First-principles data

We ran HSE06 on Sn2Tl4FeSc2 in I4/mmm, no. 139 (remark: doubtful: it relaxed to a cell whose proportions differ from the given one's by over 8%) and found that its volume is 25.0 Å^3/atom.
When Hg3Mg2SSe4 in R3m, no. 160 is calculated with PBEsol, the volume is 27.1 Å^3/atom.
We ran r2SCAN on Al5W in R32, no. 155 and found that its volume is 15.1 Å^3/atom.
When Al4NiTi in F222, no. 22 is calculated with SevenNet-0 (machine-learned potential), the volume is 14.6 Å^3/atom.
We ran PBEsol on ZrSnPb2O6 in P4/mmm, no. 123 and found that its volume is 13.9 Å^3/atom.
When YRu in P63/mmc is calculated with PET-OMAD-S (machine-learned potential), the volume is 22.2 Å^3/atom.
We ran PBEsol on K2TaBr6 in Fm-3m (-0.75% biaxial strain in the (001) plane) and found that its volume is 30.4 Å^3/atom.
We ran PET-OMat-S (machine-learned potential) on CsVI6 in F-43m and found that its volume is 48.1 Å^3/atom.
We ran PBEsol on NbCuS3 in C2/m, no. 12 and found that its volume is 19.6 Å^3/atom.
When Al6Ru2AgCo6 in Fmmm, no. 69 is calculated with PBEsol, the volume is 12.3 Å^3/atom.
We ran SOGGA on LaNiO3 in Imma (-1.5% biaxial strain in the (001) plane) and found that its volume is 10.7 Å^3/atom. Experiment gives unstrained LaNiO3 (R-3c) a volume of 11.25 Å³/atom (diffraction).
We ran rVV10 on C11H6ClO3P in P-1, no. 2 and found that its volume is 11.1 Å^3/atom. In experiments on C11H6ClO3P (P-1), the volume is 11.48 Å³/atom (143 K, diffraction).
When PbSnSr8O12 in R-3, no. 148 (uniaxial [11-20] strain of +2%) is calculated with PET-MAD-S 1.6+D3(BJ) (machine-learned potential), the volume is 15.7 Å^3/atom.
When Al3PdRh2Hf3 in P-62m, no. 189 is calculated with SevenNet-0 (machine-learned potential) (remark: doubtful: it relaxed to a cell whose proportions differ from the given one's by over 8%), the volume is 17.1 Å^3/atom.
We ran HSE06+D3(BJ) on ZrSeTe in Immm (at 4.5 GPa) and found that its volume is 24.0 Å^3/atom.
When Ga2Zr3 in P4/mbm, no. 127 is calculated with HSE03, the volume is 19.9 Å^3/atom. When Ga2Zr3 (P4/mbm) is measured, the volume is 19.94 Å³/atom (diffraction).